| Compound | Space group | System | Theory | Remark | Result | measured |
|---|---|---|---|---|---|---|
| WC-type MoN | P-6m2 | - | r²SCAN | - | density of states within about 0.2 eV of the Fermi level 0.526 states/eV per atom; mean Fermi velocity 6.546 10⁵ m/s | - |
| half-Heusler MnPdSb | - | - | optB86b-vdW | - | density of states within about 0.2 eV of the Fermi level 0.283 states/eV per atom; mean Fermi velocity 7.747 10⁵ m/s; spin polarisation near the Fermi level 59.69 %; largest spin moment on one atom 3.850 μB | ordered moment = 3.95 μB (for Mn, XMCD sum rules) |
| cubic Co2Mo | Fd-3m | lattice fixed to that of TiCo2 | LDA (VWN) | - | density of states within about 0.2 eV of the Fermi level 1.740 states/eV per atom; spin polarisation near the Fermi level -24.04 %; largest spin moment on one atom 0.669 μB | - |
| CdZnO2 | P-6m2 | - | PBE+U | doubtful | density of states within about 0.2 eV of the Fermi level 0.020 states/eV per atom | - |
| FeC2N2S2 | C2/m | - | rev-vdW-DF2 | - | density of states within about 0.2 eV of the Fermi level 0.455 states/eV per atom; spin polarisation near the Fermi level -86.30 %; largest spin moment on one atom 3.372 μB | ordered moment = 4.95 μB (for Fe, 10 K, neutron powder diffraction) |
| VSn2 | P6222 | - | PBEsol | - | density of states within about 0.2 eV of the Fermi level 0.706 states/eV per atom; spin polarisation near the Fermi level 29.32 %; largest spin moment on one atom 0.509 μB | - |
| hexagonal MoSe2TaTe2 | P-6m2 | uniaxially strained by -2.4% along [1-100] | optB88-vdW | - | density of states within about 0.2 eV of the Fermi level 0.575 states/eV per atom; energy relative to the unstrained cell 5.541 meV/atom; uniaxial stress, positive in tension -2.942 GPa | - |
| orthorhombic Ni2Pt | Immm | uniaxially strained by -1% along [100] | PBEsol | - | density of states within about 0.2 eV of the Fermi level 1.496 states/eV per atom; mean Fermi velocity 2.727 10⁵ m/s; spin polarisation near the Fermi level -68.19 %; largest spin moment on one atom 0.709 μB; energy relative to the unstrained cell 1.239 meV/atom; uniaxial stress, positive in tension -3.178 GPa | - |
| monoclinic CoFeNi2 | C2/m | - | PBE | - | density of states within about 0.2 eV of the Fermi level 1.025 states/eV per atom; mean Fermi velocity 2.999 10⁵ m/s; spin polarisation near the Fermi level -69.64 %; largest spin moment on one atom 2.749 μB | - |
| HfZrWMo3 | R3m | +3% biaxial strain in the (0001) plane | optB86b-vdW | - | density of states within about 0.2 eV of the Fermi level 0.530 states/eV per atom | - |
| monoclinic GeSi3Ti2 | C2 | applied [100]–[010] shear of +2.25% | LDA | - | density of states within about 0.2 eV of the Fermi level 0.382 states/eV per atom; energy relative to the unstrained cell 2.620 meV/atom; shear stress 2.661 GPa | - |
| trigonal cobalt digermanide (CoGe2) | P-3m1 | - | WC | - | density of states within about 0.2 eV of the Fermi level 0.709 states/eV per atom; largest spin moment on one atom 0.000 μB | - |